DFT results

orthorhombic VF3 (vanadium(III) fluoride) [Cmcm, orthorhombic] by r2SCAN+U => formation energy -3.19 eV per atom; vs experiment: VF3 (R-3c): formation enthalpy = -1297 kJ/mol (298.15 K)
orthorhombic Lu12Ni5Zn2 [Imm2, orthorhombic] by DFT (r2SCAN) => formation energy -0.29 eV per atom
orthorhombic HgIBr (mercury(II) bromide iodide) [P2_12_12_1, orthorhombic] by r2SCAN+rVV10 => theoretical band gap 2.28 eV; vs experiment: HgIBr (alloy, Cmc21): band gap = 2.7 eV (approximate absorption edge from UV-vis diffuse reflectance)
trigonal LiLuS2 [P-3m1, trigonal] by DD-r2SCANH with spin-orbit coupling => theoretical band gap 3.36 eV
orthorhombic Eu2InC [Cmcm, orthorhombic] by DFT (r2SCAN) => formation energy -0.10 eV per atom
tetragonal RbAlSi [P4/nmm, tetragonal] by r2SCAN+rVV10 => magnetic moment 0.00 μB per atom
monoclinic LiSr2AlO4 [P2_1/m, monoclinic] by DFT (PBE) => density 4.24 g/cm³, energy above competing phases -2 meV/atom, cohesive energy 5.32 eV/atom
cubic BaZrO3 [Pm-3m] by DFT (r2SCAN) => density 6.18 g/cm³, energy above competing phases -52 meV/atom, cohesive energy 6.85 eV/atom; vs experiment: density = 6.26 g/cm³ (cubic, theoretical density)
Cs2GeIF5 [P2] by r2SCANh => magnetic moment 0.00 μB per atom
CaGaGeH [P3m1] by r2SCANh => magnetic moment 0.00 μB per atom
orthorhombic TiPO3F3 [Pca2_1, orthorhombic] by r2SCAN+rVV10 => magnetic moment 0.00 μB per atom
cubic LaYIr4 [F-43m, cubic] by DFT (r2SCAN) => volume 18.5 Å³ per atom
hexagonal KPt2Au3 [P6/mmm, hexagonal] by DFT (r2SCAN) => magnetic moment 0.00 μB per atom
tetragonal BaSrMo2O6 [P4/mmm, tetragonal] by DFT (r2SCAN) => volume 13.0 Å³ per atom
monoclinic Cs2PdBiAs [P2_1/m, monoclinic] by hybrid DFT (HSE06) => theoretical least direct gap 1.55 eV
orthorhombic KBeF3 (potassium trifluoroberyllate) [Pbcm, orthorhombic] by r2SCAN+rVV10 => magnetic moment 0.00 μB per atom
tetragonal Cu2ZnSiTe4 [I-4, tetragonal] by r2SCAN with spin-orbit coupling => spin splitting at the conduction edge in r2SCAN 3 meV, Rashba coefficient of the conduction edge in r2SCAN 0.26 eV Å, share of the conduction edge's spins on one axis in r2SCAN 68 %, overall share of the conduction edge's spins on one axis in r2SCAN 35 %, valley splitting of the valence edge in r2SCAN 0.000 meV
trigonal IrTeI [P-3m1, trigonal] by r2SCAN+rVV10 => formation energy -0.21 eV per atom
cubic strontium zirconate [Pm-3m, cubic] by the RPA on formation and cohesion (on PBEsol's orbitals) (remark: from hcp Zr) => formation energy by the RPA -3.48 eV per atom; vs experiment: SrZrO3 (Pnma): formation enthalpy = -1778.2 kJ/mol, or -3.686 eV/atom (298 K)
CsNaV2O6 [C2/c] by DFT (r2SCAN) => density 3.51 g/cm³, energy above competing phases 10 meV/atom, cohesive energy 5.33 eV/atom
tetragonal Lu2Mn3FeB4 [P4_2/mcm, tetragonal] by DFT (r2SCAN) => density 8.82 g/cm³, energy above competing phases 50 meV/atom, cohesive energy 5.19 eV/atom, states at Fermi level 0.38 per eV per atom
triclinic ReTcTe4 [P-1, triclinic] by hybrid DFT (HSE06) => theoretical least direct gap 0.99 eV
trigonal Ge2Sb2Te3Se2 [P-3m1, trigonal] by r2SCAN+D4 => density 6.14 g/cm³
cubic Rb3SbS3 [P2_13, cubic] by HSEsol => volume 33.4 Å³ per atom
Li4MgAs2 [R3m] by DFT (r2SCAN) => magnetic moment 0.00 μB per atom
monoclinic SrSiB2O6 [Cc, monoclinic] by DFT (PBE) => density 3.54 g/cm³, energy above competing phases 89 meV/atom, cohesive energy 6.40 eV/atom
orthorhombic BaNpO3 [Pnma, orthorhombic] by DFT (PBE) => volume 17.0 Å³ per atom
delafossite cuprous ferrite [R-3m, rhombohedral] by r2SCANh => formation energy -1.33 eV per atom; vs experiment: formation enthalpy = -127.3 kcal/mol (single crystal, 298 K)
triclinic C20Sb3O2F5 [P1, triclinic] by r2SCAN+rVV10 => formation energy -0.69 eV per atom
orthorhombic Ba3Fe8Ge2As6 [Amm2, orthorhombic] by DFT (PBE) => volume 21.4 Å³ per atom
cubic Ni2ZrAl [Fm-3m, cubic] by DFT (r2SCAN) => density 6.95 g/cm³, cohesive energy 5.25 eV/atom, states at Fermi level 0.78 per eV per atom
LiInP2O7 [P21] by hybrid DFT (HSE06) => volume 12.8 Å³ per atom